Calculated properties

Q: What does DFT (PBE) give for Ga substituting for Al in alpha-Al2O3 in R-3c (1 in 16)?
A: The lattice constant a is 4.824 Å, the lattice constant c is 13.15 Å, the mean distance from the doped site to its 6 nearest neighbours is 2.002 Å and the change in volume per atom is 0.945 %.

Q: What does r2SCAN meta-GGA give for a two-dimensional structure of PbBi2Te4?
A: The lattice constant a is 4.461 Å, the mean distance to the nearest neighbour is 3.142 Å, the height between the outermost atoms is 11.35 Å and the mean distance from Bi to its 6 nearest neighbours is 3.177 Å.

Q: What does r2SCAN meta-GGA give for nitrogen at the oxygen position (next to 2 Ca and 2 Zn) in orthorhombic CaZn3O4 in Amm2 (with 6.25% nitrogen)?
A: The lattice constant a is 3.361 Å, the lattice constant b is 7.880 Å, the lattice constant c is 8.330 Å, the mean distance from the doped site to its 4 nearest neighbours is 2.076 Å and the change in volume per atom is 0.620 %.

Q: What does DFT (PBE) give for zinc at the gallium position in rhombohedral ordered In0.5Ga0.5P0.5Sb0.5 in R3m (1 in every 7 substituted)?
A: The lattice constant a is 4.239 Å, the lattice constant c is 21.61 Å, the mean distance from the doped site to its 4 nearest neighbours is 2.572 Å and the change in volume per atom is -1.315 %.

Q: What does DFT (PBEsol) give for monoclinic ordered Sn0.1Ge0.7Si0.2 in Cm?
A: The lattice constant a is 6.988 Å, the lattice constant b is 4.035 Å and the lattice constant c is 16.69 Å.

Task: estimate the DFT (PBEsol) result for trigonal BaAg2S2 in P-3m1.
Answer: lattice constant a 4.300 Å and lattice constant c 7.120 Å
In the lab, it shows a = 4.386, c = 7.194 Å (X-ray diffraction).

Task: estimate the DFT (PBEsol) result for tetragonal Ce2BiO2 in I4/mmm.
Answer: lattice constant a 3.974 Å, lattice constant c 12.77 Å, density 8.585 g/cm³, mean distance to the nearest neighbour 2.542 Å and shortest distance between two atoms 2.315 Å
Experiment gives it a = 4.037, c = 13.746 Å (ThCr2Si2-type, powder, diffraction).

Q: What does DFT (PBEsol) give for titanium at the vanadium position in tetragonal LuVS4 in I41/amd (1 in every 6 substituted)?
A: The lattice constant a is 8.725 Å, the lattice constant c is 7.117 Å, the mean distance from the doped site to its 4 nearest neighbours is 2.209 Å and the change in volume per atom is 0.830 %.

Task: estimate the DFT (PBEsol) result for trigonal ReRu in P3m1.
Answer: lattice constant a 2.726 Å and lattice constant c 21.66 Å

Task: estimate the DFT (PBEsol) result for chlorine at the tellurium position in rock salt lead telluride (1 in every 16 substituted).
Answer: lattice constant a 6.436 Å, mean distance from the doped site to its 6 nearest neighbours 3.249 Å and change in volume per atom -0.456 %

Task: estimate the DFT (PBEsol) result for Se substituting for P (next to 1 Al and 3 Ga) in AlInGa4P4As2 in Cm (1 in 12).
Answer: lattice constant a 6.871 Å, lattice constant b 11.89 Å, lattice constant c 6.851 Å, mean distance from the doped site to its 4 nearest neighbours 2.558 Å and change in volume per atom 1.165 %

Q: What does r2SCAN meta-GGA give for tetragonal IrCoCuAl3 in P4mm?
A: The lattice constant a is 2.926 Å and the lattice constant c is 8.836 Å.

Q: What does DFT (PBE) give for chalcopyrite magnesium silicon phosphide?
A: The lattice constant a is 5.746 Å, the lattice constant c is 10.25 Å, the density is 2.243 g/cm³, the mean distance to the nearest neighbour is 2.338 Å and the mean distance from Si to its 4 nearest neighbours is 2.265 Å.
As measured, it has a = 5.72, c = 10.12 Å (chalcopyrite, 298 K) and a density of 2.3 g/cm³ (chalcopyrite, 298 K, X-ray).

Task: estimate the r2SCAN meta-GGA result for trigonal Hf2NbCN2 in P3m1.
Answer: lattice constant a 3.204 Å and lattice constant c 7.783 Å

Task: estimate the DFT (PBEsol) result for carbon at the nitrogen position in hexagonal TiWN2 in P-6m2 (with 25% carbon).
Answer: lattice constant a 2.866 Å, lattice constant c 5.569 Å, mean distance from the doped site to its 6 nearest neighbours 2.155 Å and change in volume per atom 1.413 %

Task: estimate the DFT (PBE) result for monoclinic Ga2AlAsSb2 in Cm.
Answer: lattice constant a 15.91 Å, lattice constant b 4.287 Å and lattice constant c 10.21 Å